The (100) surface of monoclinic Al2NiCo (P21) (film 13.7 angstroms in thickness) was studied in r2SCAN, where its mean distance to the nearest neighbour equals 2.372 Å, its distance between the film's outermost nuclei equals 12.12 Å and its shortest distance between two atoms equals 2.326 Å.
Within PBE, rhombohedral Co2NbScSb2 (R3m) is found to have a volume of 18.2 Å³/atom.
Within LAK, a neutral nitrogen monovacancy (site 1 of 2) in rhombohedral Nb2Li16N8O (R-3) (calculated in a cell of 27 atoms) is found to have a largest spin moment on one atom of 0.417 μB.
B2 AgSc (Pm-3m) was studied in PBE, where its density of states within about 0.2 eV of the Fermi level equals 0.841 states/eV per atom and its mean Fermi velocity equals 4.431 10⁵ m/s.
An atomically thin sheet of tetragonal BiCaS2F (P4/nmm) (layer count 2) was studied in PBE+D3, where its ionization energy equals 4.93 eV.
Within PBEsol, orthorhombic NiTiS2 (Imm2) is found to have an energy of formation of -1.06 eV/atom.
In the lab, SiO2 (amorphous) shows an electron affinity of 0.9 eV (300 K, approximate). The (001) surface of alpha-cristobalite SiO2 (P41212) (film 7.0 angstroms in thickness) was studied in WC, where its electron affinity equals 4.42 eV.
The (010) surface of monoclinic Co3Pt2PdO6 (C2/m) (film 4.2 angstroms in thickness) was studied in SevenNet-0 (machine-learned potential), where its surface energy equals 0.73 J/m2.
orthorhombic ordered Sn0.5Si0.5O2 (Cmmm) (+0.8% (001) epitaxial strain, {001} in tetragonal indexing) was studied in HSE06@PBE, where its theoretical widest gap near the Fermi level equals 3.901 eV and its theoretical gap between filled and empty levels equals 3.901 eV.
Within PBE+D3(BJ), an atomically thin sheet of Ga5InSe6 (remark: doubtful: it includes the strain energy of another functional's geometry) is found to have an energy of mixing from InSe and GaSe as such sheets of 6.404 meV/atom.
An atomically thin sheet of hexagonal WSeTe (P63mc) (layer count 2) was studied in HSE06@PBE, where its theoretical smallest direct gap equals 1.111 eV.
Within PET-OMAD-S (machine-learned potential), monoclinic HfGeSi4N8 (Pm) is found to have an energy of formation of -1.03 eV/atom.
A neutral germanium antisite on the gallium site (6-fold site) in monoclinic AlGaGeO5 (Pc) (relative to the pure elements, supercell of 32 atoms) was studied in PET-OMat-S (machine-learned potential), where its defect formation energy equals 1.92 eV.
NiAs-type BiPt was studied in PBEsol, where its density of states within about 0.2 eV of the Fermi level equals 0.463 states/eV per atom.
Within PBE, the (100) surface of GaAlAs2 (C2) (8.1 Å film) is found to have a theoretical smallest direct gap of 1.191 eV.
Zinc incorporated on the gallium sublattice (site 2 of 3) in trigonal ordered In0.25Ga0.75S (P3m1) (on 1 of 12 sublattice sites) was studied in revPBE+D3(BJ) (remark: doubtful), where its net spin moment of the cell equals 0.474 μB and its largest spin moment on one atom equals 0.029 μB.
Nitrogen incorporated on the oxygen sublattice (next to 3 Mg and 2 Zn) in hexagonal ordered Mg0.5Zn0.5O (P-6m2) (x_N = 12.5%) was studied in r2SCAN, where its net spin moment of the cell equals 1 μB and its largest spin moment on one atom equals 0.378 μB.
The (11-20) surface of rhombohedral ordered CdS0.2Te0.8 (R3m) (film 9.0 angstroms in thickness) was studied in PBEsol, where its electron affinity equals 4.01 eV.
Within PBE, a substitutional aluminum dopant (site 2 of 4) in type-VIII clathrate Si (on 1 of 46 sublattice sites) is found to have a substitution energy of 1.40 eV.
Within PBE, copper incorporated on the manganese sublattice in orthorhombic MnRb2S2 (Ibam) (on 1 of 6 sublattice sites) (remark: not the ground state) is found to have a substitution energy of 0.78 eV.
GaAl3B2AsP5 (Cm) was studied in WC, where its mean electron mass equals 0.31 m_e.
In experiments on GaS (P63/mmc), the ionisation energy is 6.5 eV (ultraviolet photoemission in ultrahigh vacuum). Within PBE+rVV10L, an atomically thin sheet of hexagonal GaS (layer count 4) is found to have an ionization energy of 5.77 eV.
Within PBE+D3(BJ), hexagonal VS2 (P63/mmc) is found to have a net moment of 0.25 μB/atom.
When undoped TiO2 (phase not stated) is measured, the band gap is 3.05 eV (above 800 K). Al substituting for Ti in TiO2 (P6222) (1 in 9) was studied in PBEsol, where its theoretical widest gap near the Fermi level equals 3.434 eV and its theoretical gap between filled and empty levels equals 0.000 eV.
A slab cut parallel to the (11-20) plane of GaLiS2 (~8 Å thick, indexed on the ordered crystal's axes, outermost S replaced by Te) was studied in PBE+D3(BJ), where its ionization energy equals 5.77 eV.
hexagonal NaK2Sb (P63mc) was studied in rev-vdW-DF2 (remark: doubtful: it includes the strain energy of another functional's geometry), where its energy of formation equals -0.42 eV/atom.
Within PBEsol, a (010) film of NiCu5 (about 11 Å thick, with Fe for the outermost Cu) is found to have a work function of 4.72 eV.
Within PBE+D4, the (100) surface of tetragonal Ag3Li (I4/mmm) (film 7.9 angstroms in thickness) (remark: doubtful) is found to have a density of states within about 0.2 eV of the Fermi level of 0.440 states/eV per atom.
Within PBE+D4, an atomically thin sheet of rhombohedral Bi2Te2Se (R-3m) (layer count 2) is found to have a mean electron mass of 0.08 m_e.
Within PET-MAD-S 1.6 (machine-learned potential), SrCdF4 (R-3m) is found to have a lowest optical phonon at the zone centre (negative if imaginary) of 85.30 cm⁻¹.
Within PBEsol, the (110) surface of ZrSiO4 (I41/amd) (9.4 Å film) is found to have a surface energy of 1.27 J/m2.
Within PBE+D3, the (10-10) surface of wurtzite MgTe (P63mc) (film 16.0 angstroms in thickness) is found to have an electron affinity of 3.70 eV.